First-principles data

formula & symmetry & system & method & remark & result & measured \\
\hline
(010)-oriented Br5Ca4P surface & C2/m, monoclinic & 6.2 Å film & DFT (LDA) & - & theoretical minimum direct band gap 1.117 eV & - \\
In3Sc2Zn3 & Pmmm, orthorhombic & substitutional lutetium on the scandium site (Lu_Sc), 1 in 8 & DFT-HSE06 & - & energy of substitution 0.08 eV & - \\
(100)-oriented Ge2Ir2U surface & P4/nmm, tetragonal & 6.2 Å film & DFT (LDA) & not the ground state & E_surf 1.85 J/m2 & - \\
Mg2La3In & C2/m & Cd substituting for In, 1 in 4 & PET-MAD-S 1.6 (machine-learned potential) & - & energy of substitution 0.48 eV & - \\
CsRb4F5 & C2/m & (100) surface, 11.6 Å film & optPBE-vdW & - & ionisation energy 5.34 eV & - \\
Al5AsP2Sb2 & R3m, rhombohedral & - & DFT-PBEsol & - & volume per atom 24.3 Å3/atom & - \\
(100)-oriented Ir2LaZr2 surface & I4/mmm, tetragonal & 9.0 Å film & DFT-r2SCAN & - & work function φ 3.55 eV & - \\
Al3As6In5P2 & Cm, monoclinic & - & DFT-PBEsol & - & theoretical largest eigenvalue gap in the neighborhood of the Fermi level 0.475 eV; theoretical HOMO-LUMO gap 0.475 eV & - \\
Br2NbS2 & - & substitutional tellurium on the bromine site (Te_Br) in a sheet, 1 in 12 & DFT-PBEsol & - & energy of substitution 1.99 eV & - \\
(11-20)-oriented CoNi2Sr surface & R-3m, rhombohedral & 4.0 Å film & DFT-PBEsol & - & theoretical VBM–CBM gap 0.00 eV & - \\
Co2Ni2RuSi10 & I4/mmm, tetragonal & substitutional tin on the silicon site (Sn_Si) (next to 2 Co, 2 Ni and 6 Si), 5% Sn & DFT-r2SCAN & - & average distance from the dopant site to its 10 nearest neighbors 2.621 Å; relative variation of the volume per atom 2.644 % & - \\
(010)-oriented AsS2Sn6Te3 surface & C2/m, monoclinic & 19.1 Å film & vdW-DF-cx & - & work function φ 4.60 eV & - \\
Fe2La2NP2 & C2/m, monoclinic & - & DFT-PBEsol & without LO-TO splitting & ω_max(Γ) 745 cm-1 & - \\
MnNi3Pd & Imm2, orthorhombic & - & DFT-r2SCAN & - & electronic density of states near the Fermi level (within about 0.4 eV) 0.750 states/eV per atom; degree of spin polarisation around EF -54.84 %; largest atomic spin magnetic moment 3.748 Bohr magnetons & - \\
(11-20)-oriented AuBiIn2Sn surface & P3m1, trigonal & 4.5 Å film & r²SCAN+SOC & doubtful & electronic density of states near the Fermi level (within about 0.2 eV) 0.463 states/eV per atom & - \\
K2AgAuS2 & C2/m & (010) surface, 6.3 Å film & DFT-HSE06 & - & ionisation energy 5.35 eV & - \\
(010)-oriented AgCd2GaSe4 surface & Cm, monoclinic & 4.2 Å film & DFT-HSE06 & - & theoretical minimum direct band gap 2.699 eV & bulk AgCd2GaSe4 (Pmn21): band gap 1.7 eV (293 K, optical absorption edge) \\
AgMg4SrZn2 & R-3m, rhombohedral & substitutional indium on the silver site (In_Ag), 1 in 4 & r²SCAN+D3(BJ)-ATM & - & energy of substitution 0.18 eV & - \\
AgBi2Se3Cl & P21/m & (010) surface, 4.1 Å film & DFT-HSE06 & - & theoretical minimum direct band gap 2.243 eV & - \\
Hg2MgSSe5Zn3 & Cm, monoclinic & - & DFT (LDA) & doubtful: it includes the strain energy of another functional's geometry & formation enthalpy -0.57 eV per atom & - \\
MoTa2V3 & R-3m, rhombohedral & substitutional zirconium on the vanadium site (Zr_V), 1 in 12 & DFT-PBEsol & doubtful: the average over energy may be far from the value at the Fermi level itself, and can even change the other way & electronic density of states near the Fermi level (within about 0.4 eV) 0.805 states/eV per atom & - \\
ScInTe2 & R3m & neutral H interstitial, 28-atom cell & DFT-r2SCAN & - & greatest distance moved by any host atom 0.303 Å & - \\
CoIr2 & C2/m, monoclinic & - & BLYP & - & net magnetization 0.58 μB per atom & - \\
CdHg6S2SeTe4 & Cm, monoclinic & - & r²SCAN-L & - & theoretical VBM–CBM gap 0.00 eV & - \\